DFT results

[SCAN] GaLuO3 in R3m, #160: theoretical energy gap = 1.85 eV
[HSE06 hybrid DFT] BaAl2ZrO6 in P21/c, #14: theoretical smallest direct gap = 5.700 eV
[rev-vdW-DF2] Ta5S8 in C2/m, #12, ε_biax = +0.8% in the (100) plane: density of electronic states g(E) within roughly 0.4 eV on either side of the Fermi level = 0.373 states/eV per atom, elastic strain energy = 1.706 meV atom⁻¹, mean in-plane stress σ∥ (positive = tensile) = 1.954 GPa
[HSE06 hybrid DFT] Mg3CuO4 in Cmmm, #65: magnetic moment per atom = 0.12 μB/atom
[r2SCAN meta-GGA] SnS2 in R-3m, #166, external pressure of 3 GPa: conduction-band effective mass = 0.40 mₑ
[DFT-LDA] PbNi2Br6 in P-31m, #162: ΔEf = -0.81 eV per atom
[MACE-MPA-0+D3(BJ) (machine-learned potential)] CaCe2O4 in Fd-3m: minimum optical phonon frequency ω_min at the Γ point (imaginary modes negative) = 46.18 cm⁻¹
[rVV10] C10H12Br2CuN4O2 in P-1, #2, external pressure of 4 GPa: minimum optical phonon frequency ω_min at the Γ point (imaginary modes negative) = 57.05 cm⁻¹
[SevenNet-0 (machine-learned potential)] Ba9Ge4O in I4/m, #87, uniaxial strain ε = +0.5% along [001]: cell volume per atom = 37.1 Å³ per atom
[DFT (PBEsol)] ScHfIrCo in F-43m, +2% biaxial strain in the (110) plane: density of electronic states g(E) within roughly 0.2 eV on either side of the Fermi level = 0.609 states/eV per atom, average Fermi velocity = 3.664 10⁵ m/s, spin polarization near the Fermi level = 6.25 %, highest spin moment of any atom = 0.904 μ_B, magneto-crystalline anisotropy energy per atom (positive values indicate an easy axis) = 0.020 meV atom⁻¹, MCA energy density (+ easy axis, − easy plane) = 0.193 MJ/m³
[SevenNet-0 (machine-learned potential)] Li3MgCr2Pd18 in I4mm, #107 (remark: not the ground state): incompressibility = 134 GPa
[rev-vdW-DF2] W3Au in Pm-3n, #223, uniaxial strain ε = +0.8% along [111]: theoretical energy gap = 0.00 eV
[PET-OMAD-S (machine-learned potential)] Cu9In4 in P-43m, #215, external pressure of 10 GPa: minimum optical phonon frequency ω_min at the Γ point (imaginary modes negative) = 29.99 cm⁻¹
[HSE06 hybrid DFT] Mg3Hg2SeTe4 in R3m: theoretical energy gap = 1.19 eV
[PET-OMat-S (machine-learned potential)] Sr4RhAg3 in R-3m, #166: incompressibility = 34 GPa
[DFT (PBEsol)] HgZn4S2Te3 in R3m, #160, ε_biax = -0.5% in the (0001) plane: elastic strain energy = 0.460 meV atom⁻¹, mean in-plane stress σ∥ (positive = tensile) = -0.485 GPa
[SevenNet-0 (machine-learned potential)] C20H10N4S2 in P-1, #2 (remark: doubtful: it includes the strain energy of another functional's geometry): ΔEf = 0.02 eV per atom
[DFT (PBEsol)] CV2 in Pbcn: density of electronic states g(E) within roughly 0.4 eV on either side of the Fermi level = 0.671 states/eV per atom
[r2SCAN+rVV10] Hf2ZrCo in Cmc21, #36, uniaxial strain ε = -1.6% along [100]: theoretical energy gap = 0.00 eV
[MACE-MPA-0 (machine-learned potential)] Mg2CdCo4O7 in R3m, #160: incompressibility = 130 GPa
[PET-OMat-S (machine-learned potential)] rhombohedral Ba2BiTaO6, under uniaxial strain of -2.4% in the [11-20] direction, other dimensions fixed (remark: doubtful: the cells may differ in a second way, such as a distortion that only some of them made, so their differences needn't come from the stated change): elastic strain energy = 3.497 meV atom⁻¹, axial stress under uniaxial loading (tensile positive) = -3.668 GPa
[AM05] AgAlS2 in P3m1, #156: theoretical smallest direct gap = 1.933 eV [experimental value: AgAlS2 (I-42d): band gap = 3.13 eV (single crystal, room-temperature gap)]
[DFT (PBEsol)] Mg2In2O5 in P63/mmc (remark: doubtful): hole eff. mass (directional harmonic avg.) = 3.407 mₑ
[HISS] Ag2CdGeTe3Se in Cm, #8: cell volume per atom = 30.5 Å³ per atom